Computed values

InCuSi₂O₆ in #146 | HSE06 hybrid DFT | computed band gap E_g: 2.1 eV
PtSnNbTe₆ in #146 | HSE06 hybrid DFT (remark: doubtful: it includes the strain energy of another functional's geometry) | formation energy per atom: -0.3 eV/atom
TiV4Mo in Cmmm | r2SCAN meta-GGA | N(E) within ~0.2 eV of E_F: 1.198 states/eV per atom | Hill shear modulus: 55.19 GPa | isotropic Young's modulus in the Voigt–Reuss–Hill (VRH) scheme: 150.6 GPa | isotropic Poisson ratio (VRH): 0.365 | polycrystalline P-wave velocity: 6.181 km s⁻¹ | polycrystalline transverse sound velocity: 2.853 km s⁻¹
In₃AuSr in #107 | HSE06 hybrid DFT | average volume per atom: 26 Å³ per atom
CaY2Au2AgIn3 in Cm | DFT-LDA (remark: doubtful: it includes the strain energy of another functional's geometry) | relative energy E_rel (reference: Amm2 ordering): -3.521 meV per atom
Co₂Sr₂CP₂ in #12 | PET-OMat-S (machine-learned potential) | formation energy per atom: -0.6 eV/atom
WCoNi2Si5 in Imm2 | r2SCAN meta-GGA | N(E) within ~0.2 eV of E_F: 0.470 states/eV per atom
Mg4NiO5 in C2/m, spins up-up-down | HSE06 hybrid DFT | net magnetic moment μ: 0.1 μB/atom
ZnCaAsI in #166, +1.8% shear strain between [1-100] and [0001] | rev-vdW-DF2 | harmonic mean of the directional hole effective masses: 0.282 m₀ | ΔE vs. the undeformed cell: 0.218 meV per atom | shear stress component: 0.140 GPa
C₁₄H₄S₁₂ in #4 | r2SCAN+D4 | average volume per atom: 16 Å³ per atom; vs measured: volume = 16.21 Å³/atom (210 K, diffraction)
LiBSe₂ in #122, -1.5% uniaxial strain along [001], other dimensions held | HSE06 hybrid DFT | ⟨d_NN⟩: 2.176 Å | shortest bond length from Li to its first coordination sphere: 2.523 Å | largest Li–ligand distance in the first coordination shell: 2.523 Å
CaAg₂Ge in #225 | vdW-DF-C09 | formation energy per atom: -0.3 eV/atom
YF3 in Pmmn | HLE17 (remark: doubtful) | harmonic mean of the directional hole effective masses: 2.160 m₀
Hf4InC2As in P-6m2 | DFT-LDA | N(E) within ~0.2 eV of E_F: 0.399 states/eV per atom
C₈H₂₀Cu₂I₂N₄S₄ in #2, at 0.5 GPa | rVV10 (remark: doubtful) | harmonic mean of the directional hole effective masses: 3.921 m₀
W2VSe4Te2 in P3m1 | PBEsol+DMFT | largest screened d-shell local moment in the paramagnetic phase: 0.882 μ_B | maximum equal-time d-shell moment: 2.072 μ_B | quasiparticle mass renormalization: 1.716
Fe₂RuSr₃O₉ in #164, +1% biaxial strain in the (11-20) plane | DFT (PBEsol) | average volume per atom: 12 Å³ per atom
LuTlTe₂ in #194, on the lattice of CsLuTe2 | r2SCAN meta-GGA | Hill shear modulus: 11.84 GPa | isotropic Young's modulus in the Voigt–Reuss–Hill (VRH) scheme: 29.06 GPa | elastic stiffness coefficient c11: 44.36 GPa | elastic stiffness coefficient c12: 9.92 GPa | elastic stiffness coefficient c13: 4.38 GPa
MgGaInO₄ in #160 | HISS | computed band gap E_g: 4.9 eV
V₂ZrSiC₄ in #156 | MACE-MPA-0 (machine-learned potential) | Hill shear modulus: 59.11 GPa | isotropic Young's modulus in the Voigt–Reuss–Hill (VRH) scheme: 156.1 GPa | elastic stiffness coefficient c11: 232.6 GPa | elastic stiffness coefficient c12: 121.6 GPa | elastic stiffness coefficient c13: 81.88 GPa | elastic stiffness coefficient c33: 265.9 GPa
GaPrO₃ in #221 | DFT (PBEsol) | net magnetic moment μ: 0.4 μB/atom
SnMnO4 in P21/c | LMBJ | net magnetic moment μ: 0.0 μB/atom
Sn₄Si₃Ge in #156, +1.5% biaxial strain in the (0001) plane, other dimensions held | HSE06 hybrid DFT | computed minimum vertical band gap: 0.588 eV | ΔE vs. the undeformed cell: 5.893 meV per atom | mean in-plane stress (negative in compression): 2.287 GPa
MnPdCoFe₃ in #156, at 5 GPa | r2SCAN meta-GGA | computed band gap E_g: 0.0 eV